DFT results

At the HSE06 hybrid DFT level, tetragonal Zn2PdO4 in P4122 shows a computed electronic band gap of 3.05 eV. According to r2SCAN meta-GGA, cubic HgAl2O4 in Fd-3m has a D_calc of 7.00 g/cm^3, an energy relative to competing phases of 104 meV atom⁻¹ and a cohesive energy per atom of 5.08 eV atom⁻¹. According to r2SCAN meta-GGA, tetragonal Os3IrAl5Si in P4mm (remark: the magnetic order is undecided) has a total magnetic moment per atom of 0.01 Bohr magnetons per atom. According to r2SCAN meta-GGA, tetragonal Mo6TlB6 in P-4m2 has a heat of formation of -0.42 eV atom⁻¹. At the r2SCAN meta-GGA level, rhombohedral ordered Hg0.25Cd0.75In1.25Ga0.75S4 in R3m shows a hydrogenic donor ionization energy E_D of 9.3 meV, an effective Bohr radius of a hydrogenic donor of 53.0 Å and a static relative permittivity ε_r screening a point charge of 14.6. At the r2SCAN meta-GGA level, TiMnP in Pnma shows a total magnetic moment per atom of 0.67 Bohr magnetons per atom. At the r2SCAN meta-GGA level, tetragonal Nb2CoAl3 in P4/mmm shows a bulk elastic modulus of 159 GPa. At the r2SCAN meta-GGA level, CdBe4Te5 in I-4 shows a shear modulus of 34 GPa and a Young's modulus (Y) of 84 GPa. At the r2SCAN meta-GGA level, BaSc7As4S4 in Pmmm shows a total magnetic moment per atom of 0.00 Bohr magnetons per atom. According to r2SCAN meta-GGA, the (010) surface of Mg3Sc2GeS4 in C2/m has an E_surf of 0.58 J m⁻². At the r2SCAN meta-GGA level, tetragonal NiPd2Pt2 in P4/mmm shows a mean atomic volume of 14.3 Å³ per atom. At the r2SCAN+rVV10 level, tetragonal tin(IV) fluoride in I4/mmm shows a total magnetic moment per atom of 0.00 Bohr magnetons per atom. At the r2SCAN+rVV10 level, trigonal BaAg2GeS4 in P3121 shows a shear modulus of 18 GPa and a Young's modulus (Y) of 49 GPa. According to HSE06 hybrid DFT, triclinic rhenium sulfide selenide in P-1 has a computed electronic band gap of 1.61 eV. Measurements on ReSeS (alloy, P-1) find an optical gap of 1.39 eV (exciton peak in optical absorption). According to r2SCAN meta-GGA, orthorhombic Ta3Co3GaSiAs in C2221 has a mean atomic volume of 14.9 Å³ per atom. At the r2SCAN meta-GGA level, the orthorhombic dititanium oxide(120) surface in Pnnm shows a workfunction of 3.83 eV. According to r2SCAN+rVV10, monoclinic Bi3SbS6 in P21/m has a static relative permittivity ε_r screening a point charge of 57.2. According to r2SCAN+rVV10, tetragonal CsNb16Si4Te16 in P4/m has a heat of formation of -0.75 eV atom⁻¹. According to r2SCAN meta-GGA, tetragonal Ca5LaCu16Al7 in P4/mmm (remark: the magnetic order is undecided) has a total magnetic moment per atom of 0.01 Bohr magnetons per atom. At the B3LYP level, tetragonal LiCu15InB15S32 in P-4 shows a heat of formation of -0.46 eV atom⁻¹. According to r2SCAN+U, triclinic Mg4CoV3P16O48 in P-1 (remark: the magnetic order is undecided) has a total magnetic moment per atom of 0.08 Bohr magnetons per atom. At the HSE06 hybrid DFT level, cubic AcSb in Fm-3m shows a computed E_g^dir of 0.63 eV and a computed E_g (with SOC) of 0.00 eV. At the r2SCAN+rVV10 level, orthorhombic CsHf2Ti4GaSi9Te2 in Pmm2 shows a shear modulus of 74 GPa and a Young's modulus (Y) of 177 GPa. At the r2SCAN meta-GGA level, hexagonal KFe6Co6Ge6 in P-6 shows a total magnetic moment per atom of 1.37 Bohr magnetons per atom.